At the r2SCAN meta-GGA level, NaAcPd4 (space group F-43m) shows a volume of 19.6 Å³ per atom. According to HSE06+D3, ordered Sn0.5Ge0.5I2 (space group Pm) has a volume of 37.3 Å³ per atom. At the r2SCAN meta-GGA level, Li2TiNb3N6 (space group Pmm2) shows a volume of 9.9 Å³ per atom. According to r2SCAN meta-GGA, KAlTe2 (space group I-42d) has a volume of 36.4 Å³ per atom. At the DFT (PBEsol) level, LiMg2Pt2 (space group Immm) shows a volume of 16.5 Å³ per atom. According to r2SCAN+D4, antimonyl iodide (SbOI) (space group Pnma) has a volume of 28.0 Å³ per atom. According to r2SCAN meta-GGA, Sr2Pt2Al (space group Immm) has a volume of 23.9 Å³ per atom. According to r2SCAN meta-GGA, HfWC2 (space group R-3m) has a volume of 11.3 Å³ per atom. At the r2SCAN meta-GGA level, tritin octafluoride (Sn3F8) (space group C2/m) shows a volume of 16.2 Å³ per atom. At the r2SCAN+rVV10 level, TlGeCl3 (space group P21/m) shows a volume of 27.9 Å³ per atom. According to r2SCAN+rVV10, YZrNbN3 (space group R3m) has a volume of 12.2 Å³ per atom. According to r2SCAN meta-GGA, YbPdH3 (space group Pm-3m) has a volume of 10.1 Å³ per atom. At the DFT (PBEsol) level, rubidium tantalate (RbTaO3) (space group R3m) shows a volume of 13.1 Å³ per atom. Measurements on RbTaO3 (C2/m) find a volume of 16.53 Å³/atom (diffraction). According to r2SCAN+rVV10, PdHg2 (space group P4/mmm) has a volume of 21.8 Å³ per atom. According to r2SCAN+rVV10, strontium bromide (SrBr2) (space group Pnma) has a volume of 34.1 Å³ per atom. In experiments on it, the volume is 37.65 Å³/atom (diffraction). According to r2SCAN meta-GGA, CsBaF3 (space group R3c) has a volume of 24.9 Å³ per atom. According to DFT (PBE), Li2CuAl2 (space group I4_1/amd) has a volume of 16.2 Å³ per atom. According to r2SCAN meta-GGA, ThPtSi (space group P63mc) has a volume of 21.3 Å³ per atom. According to r2SCAN meta-GGA, barium monogermanide (BaGe) (space group Cmcm) has a volume of 33.1 Å³ per atom. Measurements on BaGe (Cmcm) find a volume of 32.45 Å³/atom (diffraction). At the r2SCAN meta-GGA level, RbSr(CO3)F (space group P-6m2) shows a volume of 16.6 Å³ per atom. In the lab, RbSr(CO3)F (P-6m2) shows a volume of 16.65 Å³/atom (293 K, diffraction). According to r2SCAN+rVV10, Cs2MgI4 (space group I4/mmm) has a volume of 45.0 Å³ per atom. According to r2SCAN meta-GGA, CaRhH (space group P4/mmm) has a volume of 14.3 Å³ per atom. According to r2SCAN+rVV10, TlLaCd3Se5 (space group R3m) has a volume of 29.8 Å³ per atom. According to r2SCAN+D4, alpha-glycine (Gly) has a volume of 7.4 Å³ per atom. Measurements on it find a volume of 8.59 Å³/atom (298 K, diffraction). At the r2SCAN meta-GGA level, CaVO2F3 (space group Cc) shows a volume of 13.8 Å³ per atom. According to r2SCAN meta-GGA, PdPtBe (space group P4/mmm) has a volume of 12.5 Å³ per atom. According to r2SCAN meta-GGA, LuAs2P3 (space group P2_1/m) has a volume of 20.9 Å³ per atom. According to DFT (PBEsol), RbAcHf2O6 (space group Pmn2_1) has a volume of 14.1 Å³ per atom. According to r2SCAN meta-GGA, Ba2Sr2Ti3GeO12 (space group R-3m) has a volume of 12.9 Å³ per atom. According to r2SCAN meta-GGA, ScAg3Hg2O2 (space group P-3m1) has a volume of 16.8 Å³ per atom. According to r2SCAN+rVV10, Ba3Ge3H2 (space group C2/m) has a volume of 28.0 Å³ per atom. According to r2SCAN meta-GGA, wolframite-type scandium tantalate (space group P2/c) has a volume of 11.7 Å³ per atom.